Calculated properties

[LDA] Hf1 Pb1 Se2 Te2, two-dimensional crystal, in the HfSnSe₂Te₂ lattice (remark: doubtful): vacuum work function = 5.12 eV
[r²SCAN] fluorite-type magnesium fluoride, pressure: 4 GPa: atomic volume = 9.6 A^3/atom [experiment: MgF2 (P42/mnm) at ambient pressure: volume = 10.88 Å³/atom (diffraction)]
[r²SCAN] Pb1 Se5 Sn4 (I4/mmm), -1.2% (001) biaxial strain: atomic volume = 27.1 A^3/atom
[LDA] LiCaTiH6 (F-43m), on the lattice of LiSrTiH6: maximum local spin moment = 0.693 Bohr magnetons
[PET-OMat-S (machine-learned potential)] manganese aluminum (Pm3̄m): atomic volume = 12.7 A^3/atom
[PET-MAD-S 1.6 (machine-learned potential)] Rb4 S4 Sn1 (P4̄3m), in the Cs₄SnS₄ lattice: GH = 8.16 GPa, Hill-averaged Young's modulus = 17.24 GPa, c11 = 17.31 GPa, c12 = 1.08 GPa, c44 = 8.18 GPa, ν_VRH = 0.057
[PBE] Co1 Fe1 Ni2 (P4mm), +2% strain along [001], no Poisson relaxation: N(E) within ~0.2 eV of EF = 0.999 states/eV per atom, mean carrier speed at the Fermi energy = 2.883 10⁵ m/s, DOS spin polarization near EF = -65.85 %, maximum local spin moment = 2.642 Bohr magnetons, E(ε) − E(0) = 3.353 meV/atom, longitudinal stress in uniaxial tension (+) or compression (−) = 5.152 GPa
[PBE+D3(BJ)] WMoS3Se (Cm), +4.5% shear strain between [001] and [010]: wavenumber of the lowest-lying optical phonon at the Brillouin zone centre (negative if imaginary) = 133.0 1/cm
[PBE] F4 Mg1 Mn1 (Cmmm), +2% [010] uniaxial strain: maximum local spin moment = 4.481 Bohr magnetons, E(ε) − E(0) = 1.628 meV/atom, longitudinal stress in uniaxial tension (+) or compression (−) = 2.645 GPa
[MACE-MPA-0 (machine-learned potential)] B1 Ga2 La1 O6 (R32) (remark: without LO-TO splitting): highest-frequency Γ mode without LO–TO splitting = 917 1/cm
[PET-MAD-S 1.6 (machine-learned potential)] Li2InN (Cmcm) (remark: doubtful: it relaxed to a cell whose proportions differ from the given one's by over 8%; without LO-TO splitting): highest-frequency Γ mode without LO–TO splitting = 522 1/cm
[MACE-MPA-0 (machine-learned potential)] Hf2Ta3O10 (C2/m): bulk modulus B = 289 GPa
[PBE] Ge1 Pd2 Si1 (Pmc2₁): N(E) within ~0.2 eV of EF = 0.297 states/eV per atom
[PBE] PZT 60/40 (R3m), -2.4% (0001) biaxial strain: me* = 1.73 m_0
[LDA] Cs2ClBr (P4mm): ΔEf = -2.40 eV atom⁻¹
[LDA] Sn2S2SeTe, sheet (remark: doubtful: the cells may differ in a second way, such as a distortion that only some of them made, so their differences needn't come from the stated change): vacuum work function = 5.17 eV